compound	symmetry	case	lab value	method	calculated E_g (direct) [eV]
AgAuAl2O4	P-6m2	-	-	ωB97X	6.947
ordered LuAgSe1.5S0.5	Cm	external pressure of 2 GPa	-	r2SCAN0	3.559
La4Ti3O12	R-3	+2.25% biaxial strain in the (0001) plane, other dimensions held	unstrained La4Ti3O12 (R-3): band gap 3.95 eV (powder, diffuse reflectance onset)	hybrid DFT (HSE06)	4.439
ScHBr2	P63/mmc	lattice fixed to that of LuHBr2	-	DFT (LDA)	2.291